Formula & Symmetry & System & Theory & Remark & Calculated band gap [eV] & experiment \\
\hline
PbSiO3 & Pm-3m & - & RPBE & - & 1.5 & - \\
w-BN & P6$_3$mc, hexagonal & -1.5% biaxial strain in the (0001) plane & PBEsol & - & 4.9 & unstrained BN (phase not stated): band gap 6.4 eV (300 K, indirect) \\
CoPtAl$_2$ & P4/mmm, tetragonal & -1% biaxial strain in the (001) plane & PBE & - & 0.0 & - \\
YScAlN$_3$ & C2/c, monoclinic & - & PBEsol & - & 0.5 & - \\
K$_2$TaNbO$_6$ & Pm, monoclinic & -2.25% biaxial strain in the (001) plane & HSE06@PBE & - & 3.6 & unstrained KTa0.5Nb0.5O3 (alloy): band gap 3.6 eV \\
Hf2WVO8 & C2/m & - & PBE & - & 0.0 & - \\
tetragonal SrSi$_2$ & - & +1.5% biaxial strain in the (110) plane & PBEsol & - & 0.0 & unstrained SrSi2 (P4132): band gap 0.04 eV (infrared optical conductivity) \\
AuNiBi$_2$ & P$\bar{3}$m1, trigonal & - & vdW-DF-C09 & - & 0.0 & - \\
Li$_2$VSe$_2$ & P$\bar{4}$m2, tetragonal & - & HSE06 & - & 0.0 & - \\
AlScTa$_2$O$_8$ & P2, monoclinic & +3% uniaxial strain along [001] & GLLB-SC & - & 6.1 & - \\
LiBiTi$_2$O$_6$ & P4/mmm, tetragonal & - & PBEsol & - & 1.9 & - \\
CdCaCl$_4$ & - & two-dimensional crystal & LDA & - & 3.8 & - \\
Sn$_3$S$_4$Se$_2$ & C2/m, monoclinic & C2/m order with 39% unlike pairs & HSE06+D3(BJ) & - & 1.5 & - \\
SnSi$_3$O$_8$ & Immm, orthorhombic & -3% biaxial strain in the (001) plane & HSE06@PBE & - & 6.0 & - \\
K$_3$ClI$_2$ & P$\bar{3}$m1, trigonal & +1.2% biaxial strain in the (11-20) plane & PBE0 & - & 5.4 & - \\
In$_2$GaP$_2$Sb & P3m1, trigonal & - & HSE06 & doubtful: the step to a band edge, which was taken from another method's bands, may not hold here & 0.0 & - \\